Computed values

indium rhodium fluoride InRhF6 [R-3], Ir-for-Rh substitution, 1 in 4; hybrid DFT (HSE06) (remark: doubtful: it includes the strain energy of another functional's geometry); energy of substitution: 1.27 eV
Nb-W-Mo-Co compound NbWMoCo5 [Amm2], neutral vacant Nb site, 32-atom cell, from the pure elements; hybrid DFT (HSE06) (remark: doubtful: it includes the strain energy of another functional's geometry); formation energy: 1.00 eV
Cs2MoOBr5 [I4mm], (100) surface, 7.5 Å film; PET-OMat-S+D3(BJ) (machine-learned potential); surface energy γ: 0.15 J m⁻²
Ag3Te2 [P2], Li substituting for Ag (10-fold site), 1 in 18; DFT (PBEsol); energy of substitution: -1.26 eV
platinum tin antimonide Pt7SnSb2 [I4/mmm], (100) face, 4.0 Å film; rev-vdW-DF2; vacuum work function: 5.20 eV
Nb-Mo-Ag-Al compound Nb3Mo3AgAl [R3]; vdW-DF2; DOS near E_F (about ±0.4 eV): 1.065 states/eV per atom
Ag2 Se2 Sn1 Te1 [Cmc21]; DFT (PBEsol); bulk modulus B_0: 49 GPa
La-Pd-In compound LaPdIn [P-62m]; DFT (r2SCAN); heat of formation: -0.89 eV atom⁻¹
Cr-Co compound Cr2Co [I4/mmm], neutral vacant Co site, 27-atom cell; DFT (PBEsol); DOS near E_F (about ±0.4 eV): 1.014 states/eV per atom
Al3 As4 In2 P1 [R3m], neutral vacant Al site (next to 3 As and 1 P), 40-atom cell; DFT (PBEsol); calculated largest spacing between adjacent energy levels near the Fermi level: 0.523 eV; calculated gap between the highest occupied and lowest unoccupied levels: 0.000 eV
Ni3In2Se2 [R-3m], Te substituting for Se, 1 in 8; DFT (r2SCAN); energy of substitution: 0.87 eV
Ag1 B1 F5 [P4/n]; DFT (PBEsol); volume per atom: 12.8 Å3/atom; vs experiment: volume = 12.86 Å³/atom (diffraction)